We ran r2SCAN on MnPd7Be8 (space group Pm-3m) and found that its max. atomic moment is 3.41 Bohr magnetons, its spontaneous magnetization is 0.00 T, its magnitude of the spin polarization at the Fermi level is 0.00 % and its energy advantage of parallel spin alignment over the best alternative arrangement is -196 meV per magnetic atom.
When Er2Re4Mn3B6 (space group R-3m) is calculated with r2SCAN (remark: 4f moments left out), the max. atomic moment is 3.58 Bohr magnetons, the spontaneous magnetization is 0.00 T, the magnitude of the spin polarization at the Fermi level is 0.00 % and the energy advantage of parallel spin alignment over the best alternative arrangement is -30 meV per magnetic atom.
We ran r2SCAN on ZrFe2Cu (space group R3m) (remark: the magnetic order is undecided) and found that its max. atomic moment is 3.15 Bohr magnetons, its spontaneous magnetization is 0.80 T, its magnitude of the spin polarization at the Fermi level is 3 % and its energy advantage of parallel spin alignment over the best alternative arrangement is 0.0 meV per magnetic atom.
We ran r2SCAN on La₄PZn₅ (space group P1̄, triclinic) (remark: the magnetic order is undecided) and found that its max. atomic moment is 0.10 Bohr magnetons, its spontaneous magnetization is 0.00 T and its magnitude of the spin polarization at the Fermi level is 1 %.
We ran r2SCAN on Ba₂CoN₂Ni (space group C2/m, monoclinic) and found that its max. atomic moment is 1.59 Bohr magnetons, its spontaneous magnetization is 0.00 T, its magnitude of the spin polarization at the Fermi level is 0.00 % and its energy advantage of parallel spin alignment over the best alternative arrangement is -7 meV per magnetic atom.
We ran r2SCAN on Hf₂NNi₅ (space group Cmcm, orthorhombic) (remark: the magnetic order is undecided) and found that its max. atomic moment is 0.57 Bohr magnetons, its spontaneous magnetization is 0.13 T, its magnitude of the spin polarization at the Fermi level is 33 % and its energy advantage of parallel spin alignment over the best alternative arrangement is 0.0 meV per magnetic atom.
When BiNi₃O₆ (space group Pbcm, orthorhombic) is calculated with r2SCAN+U+rVV10 (remark: the magnetic order is undecided), the max. atomic moment is 1.35 Bohr magnetons, the spontaneous magnetization is 0.34 T, the magnitude of the spin polarization at the Fermi level is 90 % and the energy advantage of parallel spin alignment over the best alternative arrangement is 0.0 meV per magnetic atom.
When MnGe (B20, P213) is measured, the ordered moment is 1.81 μB (for Mn, neutron powder diffraction). When MnGe (cubic B20 (FeSi type), P213) is measured, the saturation moment per atom is 1 μB (ceramic, high-field magnetisation). We ran r2SCAN on manganese monogermanide (MnGe) (space group P4/mmm, tetragonal) and found that its max. atomic moment is 3.80 Bohr magnetons, its spontaneous magnetization is 0.00 T, its magnitude of the spin polarization at the Fermi level is 0.00 % and its energy advantage of parallel spin alignment over the best alternative arrangement is -146.7 meV per magnetic atom.
We ran r2SCAN on CrO₄Zr (space group I4₁md, tetragonal) and found that its max. atomic moment is 1.75 Bohr magnetons, its spontaneous magnetization is 0.35 T and its energy advantage of parallel spin alignment over the best alternative arrangement is 22 meV per magnetic atom.
We ran r2SCAN+rVV10 on TiNb2S4 (space group Pmma) and found that its max. atomic moment is 1.09 Bohr magnetons, its spontaneous magnetization is 0.00 T and its energy advantage of parallel spin alignment over the best alternative arrangement is -49 meV per magnetic atom.
We ran r2SCAN on Ba₃FeN₅W (space group Pnnm, orthorhombic) and found that its max. atomic moment is 3.05 Bohr magnetons, its spontaneous magnetization is 0.00 T and its energy advantage of parallel spin alignment over the best alternative arrangement is -356 meV per magnetic atom.
We ran r2SCAN+rVV10 on C₂CuF₁₂Fe₂GeO₄ (space group P1̄, triclinic) (remark: the magnetic order is undecided) and found that its max. atomic moment is 3.97 Bohr magnetons, its spontaneous magnetization is 0.04 T and its energy advantage of parallel spin alignment over the best alternative arrangement is -114 meV per magnetic atom.